Simulation summary

PET-MAD-S 1.6 (machine-learned potential) predicts that alpha-O₈P₂Sr₃ has a Hill-averaged shear modulus GH of 47.79 GPa, a polycrystalline Young's modulus (Hill) of 123.2 GPa, an elastic stiffness constant C11 of 157.2 GPa, an elastic stiffness constant C12 of 69.22 GPa, an elastic stiffness constant C13 of 55.90 GPa and an elastic stiffness constant C33 of 201.7 GPa.
DFT-LDA predicts that Ga-I (-1% uniaxial strain along [010]) (remark: without LO-TO splitting) has a highest-frequency Γ mode without LO–TO splitting of 243 cm⁻¹. In experiments on unstrained Ga (Cmce), the highest zone-centre phonon is 246 cm⁻¹ (Raman scattering).
GW (G0W0 from PBE) predicts that trigonal Al₂GaP₃ (P3m1, No. 156) has a theoretical E_gap of 2.22 eV.
r2SCAN meta-GGA gives cubic Br₆K₂Re (remark: not the ground state) a volume per atom of 31.7 Å3/atom. Experiment gives Br6K2Re (Fm-3m) a volume of 31.65 Å³/atom (diffraction).
PET-OMat-S (machine-learned potential) predicts that spinel Co₂O₄Ti (Fd3̄m, No. 227) has an isotropic aggregate VP of 6.964 km s⁻¹, a transverse sound velocity vt of the polycrystalline aggregate of 3.433 km s⁻¹ and a Debye temperature from elastic wave velocities of 517.0 K. Experimentally, Co2O4Ti (Fd-3m) has a longitudinal speed of sound of 6.97 km/s (spinel, polycrystal) and a transverse speed of sound of 3.56 km/s (spinel, polycrystal).
DFT (PBE) predicts that trigonal S₂TeZn₃ (P3m1, No. 156) has a theoretical E_gap of 0.24 eV.
DFT (PBEsol) gives monoclinic Ge₃Sn (P2₁/m, No. 11) (-0.8% biaxial strain in the (001) plane) a volume per atom of 25.4 Å3/atom.
DFT (PBEsol) gives L12 Ni3Fe (Pm-3m) (+2.4% biaxial strain in the (110) plane) a volume per atom of 10.9 Å3/atom. Experiment gives unstrained Ni3Fe (Pm-3m) a volume of 11.14 Å³/atom (diffraction).